DFT results

Crystal; Symmetry; Case; Theory; Remark; Result; experiment
orthorhombic tridymite (SiO₂); C222₁, #20; under uniaxial strain of +2% in the [100] direction; MS-B86bl; doubtful; orientationally averaged effective hole mass (harmonic average) 1.975 m_e; -
Zr₂V₄TaMoGe₄; I4mm, #107; -; AM05; doubtful: it includes the strain energy of another functional's geometry; ΔHf -0.52 eV/atom; -
V₄W; I4/m, #87; -; r2SCAN; -; "calculated density 9.344 g/cm3; mean NN distance 2.600 Å; unit cell dimension a 6.747 Å; c-axis lattice parameter 3.027 Å; average V-site bond length (14 nearest neighbors) 2.788 Å"; -
Pb5CdSe3Te3; P3m1; -; EV93; -; CBM effective mass 0.21 m_e; -
La₂YIn₃Se₆; C2/m, #12; -; r2SCAN; -; "calculated density 5.325 g/cm3; mean NN distance 3.009 Å; unit cell dimension a 7.461 Å; lattice constant b 12.91 Å; c-axis lattice parameter 8.065 Å; β angle of the conventional unit cell 107.9 deg"; -
ordered In₀.₅Ga₀.₅N; P3m1, #156; -; PET-OMAD-S (machine-learned potential); -; "elastic modulus C44 55.71 GPa; Hill-averaged Poisson ratio 0.304; Vickers hardness predicted by an empirical model 10.16 GPa; polycrystalline longitudinal sound velocity 6.033 km s⁻¹; isotropic aggregate VS 3.200 km s⁻¹; ΘD (elastic) 447.9 K"; -
NiVSb₂; P6₃/mmc, #194; -; BEEF-vdW; -; volume per atom 18.9 Å^3/atom; -
ordered K₀.₂₅Rb₀.₇₅LiTe; Amm2, #38; -; HSE06; -; volume per atom 31.9 Å^3/atom; -
Sc₂Pd₃Ag; P4mm, #99; biaxial ε∥ = -1%, (001) plane; LDA; -; electronic DOS in a window of about ±0.2 eV centered on the Fermi energy 0.596 states/eV per atom; -
C₄Cl₆Ge₂O₄Ru; P2₁/c, #14; pressurized to 3 GPa; HSE06+D3; -; calculated electronic band gap 4.32 eV; -
Ga3AlP2SbAs; P1; at 1 GPa; optB88-vdW; -; calculated electronic band gap 0.34 eV; -
Mn₃Si; Pm3̄n, #223; pressurized to 6 GPa; LDA; -; calculated electronic band gap 0.00 eV; Mn3Si (Fm-3m) at ambient pressure: band gap 0 eV (a metal, no gap)